{"compound": "tetragonal CaO₆SrTa₂", "space_group": "P4/mmm, tetragonal", "method": "PBE", "mean atomic volume [Å³/atom]": 13}
{"compound": "LaLuAl2O6", "space_group": "P-3m1", "method": "MACE-MPA-0 (machine-learned potential)", "mean atomic volume [Å³/atom]": 12}
{"compound": "monoclinic Co₃Ni₅Si₈", "space_group": "Pm, monoclinic", "system": "+1% [001] uniaxial strain", "method": "PBE", "calculated Eg [eV]": 0.0}
{"compound": "orthorhombic Al₃AsP₂", "space_group": "Imm2, orthorhombic", "method": "PET-OMat-S (machine-learned potential)", "mean atomic volume [Å³/atom]": 22}
{"compound": "AgTlS", "space_group": "Pnma", "method": "MACE-MPA-0 (machine-learned potential)", "incompressibility [GPa]": 28}
{"compound": "orthorhombic Al₅AsNP₃", "space_group": "Imm2, orthorhombic", "method": "r2SCAN", "electron effective mass [m0]": 0.33}
{"compound": "orthorhombic Mo₃NbS₈", "space_group": "Imm2, orthorhombic", "system": "-0.8% [100] uniaxial strain", "method": "PBE+D3(BJ)", "d_max from Nb to its first coordination shell [angstrom]": 2.445, "strain averaged over the two transverse directions [%]": 0.137}
{"compound": "monoclinic Se₄SnV", "space_group": "P2/m, monoclinic", "system": "+1.2% [001] uniaxial strain", "method": "PBE+D3(BJ)", "mean density of states in a window of roughly ±0.2 eV centred on EF [states/eV per atom]": 0.563, "DOS spin polarization near EF [%]": 44.15, "maximum spin magnetic moment on a single atom [μB]": 0.903, "strain energy [meV per atom]": 0.975, "uniaxial stress (tension positive) [GPa]": 1.111}
{"compound": "tetragonal aluminum antimonide", "space_group": "P4/mmm, tetragonal", "method": "rVV10", "remark": "doubtful", "mean density of states in a window of roughly ±0.2 eV centred on EF [states/eV per atom]": 0.491, "average electron speed at the Fermi level [10⁵ m/s]": 9.266}
{"compound": "monoclinic tellurium", "space_group": "C2/m, monoclinic", "method": "PBE+D3(BJ)", "mean atomic volume [Å³/atom]": 31, "lab value": "Te (P3121): volume 33.99 Å³/atom (diffraction)"}
{"compound": "zinc-blende HfC", "space_group": "F-43m", "method": "GW (G0W0 from PBE)", "remark": "doubtful: the step to a band edge, which was taken from another method's bands, may not hold here", "calculated min. direct gap [eV]": 0.612}
{"compound": "NbO2", "space_group": "Pbcn", "method": "PBEsol", "mass density [g/cm3]": 5.949, "average nearest-neighbour interatomic distance [angstrom]": 1.965, "lattice constant a [angstrom]": 4.845, "b-axis lattice constant [angstrom]": 5.645, "length of lattice vector c [angstrom]": 5.099, "average of the 6 shortest interatomic distances from the Nb site [angstrom]": 2.046, "lab value": "NbO2 (tetragonal, I41/a): density 5.9 g/cm³ (theoretical density)"}
{"compound": "Mo3Cr3Ge2", "space_group": "R32", "method": "LDA (VWN)", "mean density of states in a window of roughly ±0.2 eV centred on EF [states/eV per atom]": 0.685}
{"compound": "NbMoO4", "space_group": "Pmn21", "method": "r2SCAN", "ΔHf [eV atom⁻¹]": -2.4}
{"compound": "zinc blende mercury sulfide", "method": "LDA", "mean atomic volume [Å³/atom]": 25, "lab value": "volume 25.05 Å³/atom (diffraction)"}
{"compound": "GeSb2S4", "space_group": "R3m", "method": "LDA", "calculated min. direct gap [eV]": 0.267}
{"compound": "Pb2ZrSnO6", "space_group": "R3m", "method": "PBE", "calculated Eg [eV]": 3.0}
{"compound": "BePO3", "system": "sheet", "method": "PBEsol", "average nearest-neighbour interatomic distance [angstrom]": 1.636, "thickness between the outermost atoms [angstrom]": 2.381, "lattice constant a [angstrom]": 4.586, "average distance from the O site to the atoms in its nearest-neighbour shell [angstrom]": 1.563}
{"compound": "rhombohedral As₂Ga₅P₂Sb", "space_group": "R3m, rhombohedral", "system": "-0.8% isotropic strain within the (101̄0) plane", "method": "PBE", "lattice constant a [angstrom]": 4.071, "length of lattice vector c [angstrom]": 49.46, "mass density [g/cm3]": 4.819, "average nearest-neighbour interatomic distance [angstrom]": 2.436, "shortest center-to-vertex distance in the Sb coordination polyhedron [angstrom]": 2.568, "d_max from Sb to its first coordination shell [angstrom]": 2.667}
{"compound": "TaAs", "space_group": "P-6m2", "system": "-1.5% biaxial strain in the (0001) plane", "method": "PBE", "remark": "without LO-TO splitting", "highest optical phonon frequency at Γ [cm^-1]": 241, "lab value": "TaAs (I41md): highest zone-centre phonon 261 cm⁻¹ (at room temperature, by polarised Raman scattering, on a single crystal)"}
{"compound": "Mo6GaAl", "space_group": "Pm-3", "method": "r2SCAN", "mean density of states in a window of roughly ±0.2 eV centred on EF [states/eV per atom]": 0.420}
{"compound": "rhombohedral As₃Ga₂In₃P₂", "space_group": "R3m, rhombohedral", "system": "+0.5% isotropic strain within the (0001) plane", "method": "r2SCAN+rVV10", "mean atomic volume [Å³/atom]": 25}
{"compound": "orthorhombic CuSbSn₈", "space_group": "C222, orthorhombic", "method": "PBEsol", "mean atomic volume [Å³/atom]": 26}
{"compound": "Sn2Ge2SeTe3", "space_group": "Cm", "system": "+1.5% uniaxial strain along [001]", "method": "HSE06@PBE", "calculated Eg [eV]": 0.4}
{"compound": "trigonal CoNi₂Pd", "space_group": "P3m1, trigonal", "method": "PBE", "remark": "doubtful: it includes the strain energy of another functional's geometry", "ΔHf [eV atom⁻¹]": 0.1}
{"compound": "tetragonal B₄EuOs₄", "space_group": "P4₂/n, tetragonal", "method": "PBE+U", "ΔHf [eV atom⁻¹]": -0.3}
{"compound": "HfTi6C7", "space_group": "R-3m", "method": "PET-OMat-S (machine-learned potential)", "ΔHf [eV atom⁻¹]": -0.9}
{"compound": "tetragonal CoNiSi₄", "space_group": "P4/mmm, tetragonal", "system": "+3% equibiaxial strain in (001), other strain components zero", "method": "CHGNet 0.3.0 (machine-learned potential)", "strain energy [meV per atom]": 22.39, "mean in-plane stress σ∥ (positive = tensile) [GPa]": 7.294}
{"compound": "tetragonal CaGaO₆SrTa", "space_group": "I4̄, tetragonal", "system": "+3.6% equibiaxial strain in (001), other strain components zero", "method": "PBE0@PBE", "calculated min. direct gap [eV]": 6.596}
{"compound": "orthorhombic Mg₃SeTe₂", "space_group": "Imm2, orthorhombic", "system": "+2.25% equibiaxial strain in (010), other strain components zero", "method": "LDA", "remark": "without LO-TO splitting", "highest optical phonon frequency at Γ [cm^-1]": 274}
{"compound": "orthorhombic Ge₂MoNbSi₂", "space_group": "F222, orthorhombic", "system": "-0.75% [100] uniaxial strain", "method": "r2SCAN", "d_max from Si to its first coordination shell [angstrom]": 3.288, "strain averaged over the two transverse directions [%]": 0.190}
{"compound": "GeS", "system": "sheet", "method": "PBE", "remark": "doubtful", "b-axis lattice constant [angstrom]": 4.507}